Calculations on Ca2BN2(N3) [C2/m] with HSE yield an E_form of -0.70 eV atom⁻¹.
With r²SCAN, we obtain for B2S3 [P63/mcm] a volume per atom of 19.4 Å³/atom. Measurements on B2S3 (P21/c) find a volume of 20.04 Å³/atom (diffraction).